Calculated properties

- Nb$_2$Se$_3$ (P2$_1$/m, #11), (010) slab, 6.9 Å film: DFT-r2SCAN density of states within about 0.2 eV of the Fermi energy 0.390 states/eV per atom
- TaNbSb2 (Imm2), (010) surface, 3.7 Å film: DFT-PBEsol mean nearest-neighbour (NN) spacing 2.721 Å, slab thickness between the outermost nuclei 5.351 Å, min. internuclear distance 2.652 Å
- AgAsO$_2$ (C2, #5), (001) slab, 6.3 Å film: DFT-PBEsol VBM depth below vacuum 5.16 eV
- CdI2-type nickel(IV) oxide, neutral F$_{\mathrm{i}}$ center, 27-atom cell: PBE+D3(BJ) largest host-atom relaxation distance 0.229 Å
- Ag$_2$In$_5$ (C2/m, #12), (100) slab, 5.0 Å film: PET-MAD-S 1.6 (machine-learned potential) surface energy 0.55 J m⁻²
- Bi$_3$SbTe$_6$, Sn$_{\mathrm{Bi}}$ center (site 2 of 3) in a sheet, 1 in 6: DFT-r2SCAN (remark: doubtful) work function φ 5.10 eV
- ordered Al$_{0.5}$Ga$_{0.5}$P (P3m1, #156), (11$\bar{2}$0) slab, 7.8 Å film: DFT-PBE surface energy 0.72 J m⁻²
- ordered W$_{0.5}$Mo$_{0.5}$Si$_2$ (Imma, #74), Ga$_{\mathrm{Si}}$ center (next to 3 Mo, 5 Si and 2 W), 1 in 24: DFT-PBEsol a 4.520 Å, unit-cell edge length b 7.853 Å, lattice parameter c 9.043 Å, mean dopant–neighbour distance over the 10 closest atoms 2.636 Å, ΔV$_{atom}$/V$_{atom}$ 0.450 %
- SnGeP4O14 (P1), Si substituting for P (site 3 of 4), 12.5% Si: revPBE net spin magnetisation per cell 1 Bohr magnetons, maximum local spin moment 0.184 Bohr magnetons
- W$_4$S$_3$O$_5$, nanosheet: PBEsol0 (remark: doubtful) VBM depth below vacuum 6.13 eV
- ordered Ga$_{0.8}$Al$_{0.2}$P$_{0.2}$As$_{0.8}$ (Imm2, #44), (100) slab, 4.0 Å film: DFT-PBEsol surface energy 0.62 J m⁻²
- LiNbS3 (R-3), (11-20) surface, 12.3 Å film: DFT-PBEsol E$_{vac}$ − E$_{CBM}$ 5.24 eV
- ordered Sn$_{0.5}$Si$_{0.5}$O$_2$ (P$\bar{4}$2$_1$m, #113), (100) slab, 8.9 Å film: PET-OMAD-S (machine-learned potential) surface energy 1.07 J m⁻²
- CdSnO$_3$ (cadmium metastannate) (C2/m, #12): DFT-PBE atomic volume 14.5 A^3/atom
- ordered NiGe$_{0.5}$Si$_{0.5}$ (P2$_1$, #4): DFT (LDA) a 4.546 Å, unit-cell edge length b 4.491 Å, lattice parameter c 4.566 Å, density 7.773 g/cm3, mean nearest-neighbour (NN) spacing 2.345 Å, cell angle beta (conventional cell) 91.26 degrees
- WMoSe4 (Pmma), sheet, 2 layers: r2SCAN+rVV10 E$_{vac}$ − E$_{CBM}$ 3.99 eV
- Cd$_2$ZnS$_3$ (P3m1, #156): DFT-HSE06 theoretical largest eigenvalue gap in the neighborhood of the Fermi level 2.270 eV, theoretical HOMO-LUMO gap 2.270 eV
- ScAlP2 (P3m1): DFT-PBEsol static dielectric constant 12.8
- HfTi$_2$NiSi$_4$ (Pm, #6): DFT-r2SCAN density 6.086 g/cm3, mean nearest-neighbour (NN) spacing 2.412 Å, a 4.918 Å, lattice parameter c 6.784 Å, mean nearest-neighbour (NN) distance of titanium for a coordination number of 8 2.676 Å, mean nearest-neighbour (NN) distance of hafnium for a coordination number of 8 2.722 Å
- GaAl$_2$N$_3$ (P3m1, #156), neutral V$_{\mathrm{N}}$ center (next to 1 Al and 3 Ga), 24-atom cell, from the pure elements: DFT-PBEsol E$_{form}$ 3.80 eV
- W$_3$Ge$_2$Si$_4$ (Fmm2, #42), (100) slab, 9.2 Å film: DFT-PBE density of states within about 0.2 eV of the Fermi energy 0.572 states/eV per atom
- SnGeSb4Se8, sheet: DFT-PBEsol (remark: doubtful) E$_{vac}$ − E$_{CBM}$ 5.42 eV
- antifluorite diberyllium boride (Fm$\bar{3}$m, #225), Al$_{\mathrm{Be}}$ center, 1 in 32: DFT-PBEsol (remark: doubtful: it includes the strain energy of another functional's geometry) ΔE$_{sub}$ -0.06 eV
- AlCu (C2/m, #12), (001) slab, 13.0 Å film: DFT-PBE work function φ 4.40 eV
- rock-salt tin(II) selenide: DFT-r2SCAN atomic volume 27.2 A^3/atom [expt.: volume 27.27 Å³/atom (diffraction)]
- gamma titanium monoaluminide, In$_{\mathrm{Al}}$ center, 1 in 16: PET-MAD-S 1.6 (machine-learned potential) ΔE$_{sub}$ 0.48 eV
- layered hexagonal AlN (P63/mmc), O substituting for N, 1 in 24: SCAN (remark: doubtful) net spin magnetisation per cell 0.259 Bohr magnetons, maximum local spin moment 0.007 Bohr magnetons
- Cu2O (Pn-3m), F substituting for O, 1 in 8: WC ΔE$_{sub}$ 1.31 eV
- WRuIr$_2$O$_8$ (P2/m, #10): DFT-PBE density 9.954 g/cm3, mean nearest-neighbour (NN) spacing 1.972 Å, a 4.624 Å, unit-cell edge length b 3.107 Å, lattice parameter c 9.261 Å, cell angle beta (conventional cell) 90.83 degrees
- NiTeSe (P3m1, #156), (11$\bar{2}$0) slab, 7.4 Å film: DFT-r2SCAN work function φ 4.86 eV
- CuSe$_2$ (copper diselenide) (Pnnm, #58), (100) slab, 12.7 Å film: DFT-r2SCAN (remark: doubtful: it includes the strain energy of another functional's geometry) surface energy 0.48 J m⁻²
- AgO (silver monoxide) (P4$_2$/mmc, #131), (101) slab, 8.3 Å film: DFT-PBEsol density of states within about 0.2 eV of the Fermi energy 0.580 states/eV per atom